DFT results

InTaS2Se2 (Pm), (100) plane strained biaxially by -0.5% by PET-MAD-S 1.6+D3(BJ) (machine-learned potential) => volume 23.3 Å^3/atom
Li2Pb2Mg2O5 (P-3m1) by GGA-PBE (remark: without LO-TO splitting) => highest Γ-point phonon frequency 584 1/cm
NiO (R-3m) by LDA+U => calculated band-gap energy 2.79 eV [measured: band gap = 3.5 eV (4 K, optical reflectivity)]
LiC (Immm), (001) plane strained biaxially by +1% by HSE06@PBE => calculated min. direct gap 4.730 eV
NaMoSO (R3m), (0001) plane strained biaxially by +1% by r2SCAN+D3(BJ)-ATM => volume 13.6 Å^3/atom
polar orthorhombic HfO2 (Pca2_1) by GGA-PBE => calculated band-gap energy 4.39 eV [measured: HfO2 (phase not stated): band gap = 5.8 eV (approximate)]
ReO3-type WO3, +2% uniaxial strain parallel to [001] by GGA-PBEsol => lowest zone-center optical phonon frequency (negative if imaginary) -356.0 1/cm
KTiOSe (Pmm2) by vdW-DF2 => DOS within ~0.2 eV of EF 0.413 states/eV per atom, average vF 1.620 10⁵ m/s, spin polarization near EF 95.59 %, highest spin moment of any atom 0.947 μB
ordered Zr0.5Ti0.5SnTe4 (P2/m) by LDA => volume 28.9 Å^3/atom
ordered NiGe0.125Si0.875 (Cm), (001) plane strained biaxially by -0.5% by MACE-MPA-0 (machine-learned potential) => volume 12.2 Å^3/atom
AlB5As6 (Pm), +1% biaxial strain in the (100) plane by rev-vdW-DF2 => maximum distance from As to its first-shell neighbors 2.395 Å, lattice strain perpendicular to the (100) planes -0.387 %
In4GaAlAs6 (Cm), pressure: 2 GPa by r²SCAN => volume 25.7 Å^3/atom
ordered CuMnAs0.5Sb0.5 (P4mm) by GGA-PBEsol (remark: not the ground state) => cell parameter a 3.797 Å, lattice constant c 6.320 Å, theoretical density 7.905 g/cm3, mean nearest-neighbour (NN) spacing 2.543 Å, shortest Mn–X distance (X in the first shell) 2.452 Å, maximum distance from Mn to its first-shell neighbors 2.870 Å
PbMnPAs (P3m1) by MACE-MPA-0 (machine-learned potential) => volume 20.3 Å^3/atom
CaFeIn3Ge (Cmcm) by GGA-PBE => highest spin moment of any atom 2.050 μB
SnSi2C3 (Cm), (001) plane strained biaxially by -0.75% by GGA-PBE => volume 12.2 Å^3/atom
RuNiCo (Imm2) by PET-OMat-S (machine-learned potential) => formation enthalpy 0.12 eV atom⁻¹
NbZrTi2Si4 (Pmmm), +2.4% uniaxial strain parallel to [001] by GGA-PBEsol => DOS within ~0.2 eV of EF 0.513 states/eV per atom, E_strained − E_unstrained 3.724 meV/atom, longitudinal stress in uniaxial tension (+) or compression (−) 3.446 GPa
InGa5PAs5 (Cm), (010) plane strained biaxially by -1.5% by GGA-PBE => maximum distance from P to its first-shell neighbors 2.542 Å, lattice strain perpendicular to the (010) planes 0.912 %
ordered In0.6Ga0.2Al0.2P0.4As0.6 (Cm) by HSE06@PBE => calculated band-gap energy 1.10 eV
Sr4ScNbSe8 (C2/m), pressure: 6 GPa by GGA-PBE => cell parameter a 15.97 Å, unit-cell edge length b 4.966 Å, lattice constant c 9.818 Å, theoretical density 5.058 g/cm3, mean nearest-neighbour (NN) spacing 2.647 Å, shortest Nb–X distance (X in the first shell) 2.483 Å
CdI2, ultrathin sheet, biaxial in-plane strain ε = +2% by GGA-PBE => orientationally averaged effective hole mass (harmonic average) 0.688 m₀, E_strained − E_unstrained 3.950 meV/atom, avg. in-plane σ2D (tension > 0) 0.598 N/m
FeSi-type RuSi (P2_13) by GGA-PBE => cell parameter a 4.735 Å, theoretical density 8.080 g/cm3, mean nearest-neighbour (NN) spacing 2.392 Å [measured: a = 4.703 Å (FeSi type), density = 8.3 g/cm³ (cubic, T^4)]
BiSb (R3m) by GGA-PBEsol => lowest zone-center optical phonon frequency (negative if imaginary) 85.35 1/cm
Cu (Fm-3m) by PBE+rVV10L => c44 83.70 GPa, VRH Poisson's ratio 0.338, polycrystalline longitudinal sound velocity 4.946 km s⁻¹, shear sound speed (polycrystalline) 2.445 km s⁻¹, Debye temperature from elastic constants 358.8 K [measured: C44 = 75.39 GPa (single crystal, 300 K), Poisson's ratio = 0.35 (298 K), longitudinal speed of sound = 4660 m/s, or 4.66 km/s (sheet, grade M-1, acoustic wave velocities), transverse speed of sound = 2.27 km/s (298 K), Debye temperature = 343 K (low-temperature value)]
ordered GaTe0.25Se0.5S0.25 (P3m1), +1% uniaxial strain parallel to [11-20] by PBE+D3(BJ) => cell parameter a 3.819 Å, lattice constant c 15.95 Å, theoretical density 4.885 g/cm3, mean nearest-neighbour (NN) spacing 2.472 Å, shortest Ga–X distance (X in the first shell) 2.417 Å, maximum distance from Ga to its first-shell neighbors 2.615 Å
NbCoAl2 (P4/mmm), ferromagnetic configuration by LDA => magnetic moment per atom 0.00 μB/atom
Sr3Hf2SnO9 (P-3m1) by WC => calculated band-gap energy 4.20 eV
ZrSnSe3Te, ultrathin sheet, constrained to the ZrTiSe3Te lattice by HSE06 (remark: doubtful: this k-mesh is coarse for a metal) => WF 4.93 eV
ordered Ga0.5Al0.5N (Cm) by r²SCAN => calculated min. direct gap 3.381 eV
BaSb2O6 (P-31m), (11-20) plane strained biaxially by -3.6% by GGA-PBEsol => total (electronic + ionic) dielectric constant 9.4
ordered InSe0.5S0.5 (P-6m2) by PBE+D3(BJ) => volume 27.9 Å^3/atom